Calculated properties

PBE run on TlCu2TaS4 (Ama2) finished: calculated smallest direct gap = 1.708 eV
GW (G0W0@PBE) run on InGa2AlP4 (Amm2), under biaxial strain of -2% in the (100) plane finished: calculated smallest direct gap = 1.796 eV
PBEsol run on Y4InN5 (Immm), on the lattice of Sc4InN5 finished: calculated smallest direct gap = 0.381 eV
PBE+rVV10L run on AlGaO3 (Cm) finished: calculated smallest direct gap = 3.073 eV [experiment: AlGaO3 (alloy, R-3c): band gap = 6.45 eV (film, XPS energy-loss onset)]
HSE06 run on HfSSe (P3m1) finished: calculated smallest direct gap = 2.393 eV
HSE06@PBE run on ordered Sn0.25Ge0.75Se (Pm), under biaxial strain of +1.5% in the (001) plane (remark: doubtful: the step to a band edge, which was taken from another method's bands, may not hold here) finished: calculated smallest direct gap = 1.215 eV
mBJ run on 2H-CuAlO2 (P63/mmc) finished: calculated smallest direct gap = 3.206 eV
PBE run on Ga2B3P5 (Imm2), +1.2% uniaxial strain along [001] finished: calculated smallest direct gap = 0.760 eV
HSE06 run on ordered InP0.5As0.5 (P-4m2) finished: calculated smallest direct gap = 0.960 eV
PBE run on K3Au3Sb2 (R-3m), in the unit cell of Rb3Au3Sb2 finished: calculated smallest direct gap = 1.093 eV
PBE+D3(BJ) run on TeSe11 (C2), under biaxial strain of +1.2% in the (001) plane finished: calculated smallest direct gap = 0.498 eV
LDA run on ordered GaSe0.625S0.375 (Cm), under biaxial strain of -3.6% in the (100) plane finished: calculated smallest direct gap = 1.601 eV
HSE06 run on ZrTiS4 (P-3m1) (remark: doubtful: the step to a band edge, which was taken from another method's bands, may not hold here) finished: calculated smallest direct gap = 1.051 eV
PBE0@PBE run on ZnCd2WN4 (Pc), under biaxial strain of -0.75% in the (001) plane finished: calculated smallest direct gap = 3.483 eV
PBEsol+U run on NaLaMo2O8 (I-4), at a pressure of 4 GPa finished: calculated smallest direct gap = 3.389 eV
PBEsol run on BaZrO2Se (P4/mmm), at 10 GPa finished: calculated smallest direct gap = 1.797 eV